Calculated properties

Compound  Space group  Case  Theory  Remark  Result  experiment
rock salt CTi  #225  -  PBE  -  volume 10.2 Å³/atom  volume = 10.13 Å³/atom (diffraction)
monoclinic PtS4Ta  #10  at the lattice parameters of TaPtSe4  PBE+D3(BJ)  -  density of states within about 0.2 eV of the Fermi level 0.546 states/eV per atom  -
orthorhombic O4TiV  #44  -  RPBE  doubtful: it includes the strain energy of another functional's geometry  energy relative to the P2 structure 98.83 meV/atom  -
TaWCo6  P-6m2  -  PET-OMat-S (machine-learned potential)  -  volume 11.8 Å³/atom  -
hexagonal MoN  #194  -  MACE-MPA-0 (machine-learned potential)  -  formation energy -0.40 eV/atom  MoN (phase not stated): formation enthalpy = -70 kJ/mol
Hg3B2Ge3C2  P-6m2  -  PBEsol  doubtful  lattice constant c 14.86 Å; mean distance from the Hg site to its first shell of neighbours 2.600 Å  -
rhombohedral InS3Tl  #160  -  r2SCAN+rVV10  doubtful: the gap is so narrow that the bands may be crossed or inverted  calculated band gap 0.14 eV  -
cubic In2O  #224  -  LDA  doubtful: it includes the strain energy of another functional's geometry  formation energy -0.40 eV/atom  -